Calculated properties

crystal & symmetry & system & measured & theory & remark & result \\
\hline
Cs$_7$LiPt$_4$Br$_8$Cl$_{16}$ & P-4m2 & - & - & HSEsol & - & ΔE$_f$ -1.31 eV per atom \\
orthorhombic BaCeO$_3$ & Pnma & $\mathrm{V_{Ce}}^{0}$ center & - & r²SCAN & - & change in total cell magnetization due to one vacancy 2 Bohr magnetons \\
Ag2Hg2PdF18 & P-3 & (0001) surface & - & r²SCAN & - & semilocal ionization energy 10.62 eV; EA (semi-local DFT) 9.15 eV \\
(211)-oriented Ti$_3$Cu$_4$Sn$_4$ surface & I-42m & - & - & r²SCAN & may be polar & surface formation energy 1.45 J m-2 \\
CaLaN & F-43m & - & - & r2SCAN+rVV10 & - & ΔE$_f$ -0.94 eV per atom \\
(132)-oriented Ac$_2$SnO surface & Cmcm & - & - & r²SCAN & - & surface formation energy 0.72 J m-2 \\
BaCu$_2$TiS$_4$ & Pbcm & - & - & r2SCAN+rVV10 & - & magnetic moment per atom 0.00 Bohr magnetons per atom \\
(110)-oriented BaSr$_3$HfTiO$_8$ surface & Amm2 & - & - & r²SCAN & - & surface formation energy 1.04 J m-2 \\
Rh$_{15}$(B$_6$AsO$_{18}$)(BO$_3$)$_{10}$ & R-3 & - & - & B3LYP & - & ΔE$_f$ -1.84 eV per atom \\
Rb2ZnO2 & Ibam & - & - & r²SCAN & - & ΔE$_f$ -1.42 eV per atom \\
t-LiMnO$_2$ & - & - & formation enthalpy = -836.3 kJ/mol & r2SCAN+U & - & ΔE$_f$ -2.16 eV per atom \\
Cu2SnSeS2 & Cmc21 & - & - & r²SCAN & - & magnetic moment per atom 0.00 Bohr magnetons per atom \\
Cd$_4$ZnBe$_3$S$_8$ & Pc & - & - & r2SCAN+rVV10 & - & incompressibility 77 GPa \\
(10-11)-oriented AlB2-type ThAl$_2$ surface & - & - & - & r²SCAN & - & surface formation energy 1.34 J m-2 \\
K$_5$Li$_3$Ba$_4$Mg$_4$H$_{24}$ & R3m & - & - & r²SCAN & - & modulus of rigidity 18 GPa; Young's modulus (Y) 45 GPa \\
Bi2SiO5 & Cmc21 & (310) surface & - & the study of adsorption in HSE06+D4 (starting from r2SCAN's structures) & - & HSE06-D4 adsorption energy of CO -0.26 eV \\